Computed values

Y₃Ag₄InS₈ [C2/m] / PBEsol / lattice parameter a: 13.83 Å / b-axis length: 7.969 Å / c lattice constant: 8.793 Å
Sc₂GaAl₃N₆ [P4mm], substitutional titanium impurity at the scandium site (Ti_Sc) (site 1 of 2), 1 in 8 / r2SCAN / lattice parameter a: 3.008 Å / c lattice constant: 12.63 Å / average distance from the dopant site to its 6 nearest neighbors: 2.100 Å / relative change in volume per atom: -1.014 %
InGa₂TeSe₂ [P3m1], substitutional sulfur impurity at the tellurium site (S_Te) (site 2 of 2), 1 in 8 / r2SCAN+D3(BJ) / lattice parameter a: 3.933 Å / c lattice constant: 24.89 Å / average distance from the dopant site to its 3 nearest neighbors: 2.376 Å / relative change in volume per atom: -1.183 %
ScHfPd6 [P63/mmc], Y substituting for Sc, 1 in 4 / r2SCAN / lattice parameter a: 5.642 Å / c lattice constant: 9.246 Å / average distance from the dopant site to its 12 nearest neighbors: 2.858 Å / relative change in volume per atom: 1.101 %
Ba₃Tm₂O₅Cl₂ [I4/mmm] / PBEsol / lattice parameter a: 4.335 Å / c lattice constant: 24.62 Å [experiment: a = 4.36, c = 24.567 Å (single crystal, 200 K, single-crystal X-ray diffraction)]
ZrTaSe₂Te₂ [P3̄m1], substitutional niobium impurity at the tantalum site (Nb_Ta), 8.33% Nb / r2SCAN+D3(BJ) (remark: doubtful: the cells may differ in a second way, such as a distortion that only some of them made, so their differences needn't come from the stated change) / lattice parameter a: 3.734 Å / c lattice constant: 13.00 Å / average distance from the dopant site to its 6 nearest neighbors: 2.832 Å / relative change in volume per atom: 0.064 %
Hf₄ZnN₂ [P2₁/m] / r2SCAN / lattice parameter a: 3.302 Å / b-axis length: 11.42 Å / c lattice constant: 5.763 Å
MnRh₂Ga [Fm3̄m] / r2SCAN / lattice parameter a: 6.021 Å
In2Si2O7 [C2/m], W substituting for Si, 1 in 6 / r2SCAN / lattice parameter a: 6.620 Å / b-axis length: 8.719 Å / c lattice constant: 4.853 Å / average distance from the dopant site to its 4 nearest neighbors: 1.882 Å / relative change in volume per atom: 3.736 %
KClF6 [R-3] / r2SCAN / lattice parameter a: 7.347 Å / c lattice constant: 7.077 Å
Pt5AlSn [P4/mmm] / r2SCAN / lattice parameter a: 4.003 Å / c lattice constant: 7.106 Å
Sn4As3S [Cmmm], Fe substituting for Sn (next to 5 As and 1 S), 1 in 16 / r2SCAN / lattice parameter a: 8.076 Å / b-axis length: 11.49 Å / c lattice constant: 4.035 Å / average distance from the dopant site to its 6 nearest neighbors: 2.632 Å / relative change in volume per atom: -1.856 %